First-principles data

wurtzite AlN [P63mc]; DFT (PBEsol); density 3.253 g/cm³; mean distance to the nearest neighbour 1.891 Å; lattice constant a 3.114 Å; lattice constant c 4.984 Å; mean distance from the N site to its 4 nearest neighbours 1.894 Å [measured: density = 3.255 g/cm³ (hexagonal, 298 K), a = 3.112, c = 4.981 Å (wurtzite)]
fluorite-type platinum dialuminide [Fm-3m], +2% (001) biaxial strain; DFT (PBEsol); density 7.937 g/cm³; mean distance to the nearest neighbour 2.568 Å; shortest distance from Pt to its first shell of neighbours 2.568 Å; longest distance from Pt to its first shell of neighbours 2.568 Å; strain normal to the (001) plane -2.265 % [measured: unstrained PtAl2 (Fm-3m): density = 7.963 g/cm³ (X-ray)]
Ba2CoMoO6 [Fm-3m]; DFT (PBE); density 6.540 g/cm³; mean distance to the nearest neighbour 2.149 Å; lattice constant a 8.111 Å; mean distance from the Co site to its 6 nearest neighbours 2.107 Å [measured: a = 8.088 Å (295 K, powder X-ray diffraction)]
SnWO5 [I4mm]; DFT (PBEsol); density 4.881 g/cm³; mean distance to the nearest neighbour 1.854 Å; lattice constant a 5.288 Å; lattice constant c 9.307 Å; mean distance from the Sn site to its 5 nearest neighbours 1.987 Å
PtZr [Pm-3m]; DFT (PBE); density 12.63 g/cm³; mean distance to the nearest neighbour 2.902 Å; lattice constant a 3.351 Å; mean distance from the Pt site to its 8 nearest neighbours 2.902 Å [measured: a = 3.31 Å]
HfNbO4 [P21/c]; DFT (PBEsol); density 7.719 g/cm³; mean distance to the nearest neighbour 2.038 Å; lattice constant a 5.712 Å; lattice constant b 4.797 Å; lattice constant c 5.770 Å; β of the conventional cell 114.1 °
HfSiCSn [P3m1]; DFT (PBEsol); density 7.914 g/cm³; mean distance to the nearest neighbour 2.229 Å; lattice constant a 3.221 Å; lattice constant c 23.62 Å; mean distance from the Hf site to its first shell of neighbours 2.863 Å
In3Cu5O4 [Pm], at 1.5 GPa; DFT (PBE); density 6.288 g/cm³; mean distance to the nearest neighbour 1.967 Å; shortest distance from Cu to its first shell of neighbours 1.832 Å; longest distance from Cu to its first shell of neighbours 1.958 Å; change in volume -8.850 %
Pb2SnTe4 [Ama2]; DFT (PBE); density 6.629 g/cm³; mean distance to the nearest neighbour 2.929 Å; lattice constant a 11.27 Å; lattice constant b 11.43 Å; lattice constant c 8.119 Å; mean distance from the Te site to its first shell of neighbours 2.807 Å
WReSSe3 [P3m1]; PBE+D3(BJ); density 9.394 g/cm³; mean distance to the nearest neighbour 2.491 Å; lattice constant a 3.208 Å; lattice constant c 12.67 Å; mean distance from the Re site to its 6 nearest neighbours 2.531 Å
LaPbAlTiO6 [F-43m], +2% uniaxial strain along [001]; DFT (PBEsol); density 7.483 g/cm³; mean distance to the nearest neighbour 2.067 Å; shortest distance from Ti to its first shell of neighbours 1.937 Å; longest distance from Ti to its first shell of neighbours 1.979 Å; mean transverse strain -0.571 %
antimony [P4/mmm]; DFT (PBE); density 6.726 g/cm³; mean distance to the nearest neighbour 3.093 Å; lattice constant a 3.118 Å; lattice constant c 3.093 Å; mean distance from the Sb site to its first shell of neighbours 3.659 Å [measured: Sb (hexagonal, R-3m): density = 6.684 g/cm³ (298 K)]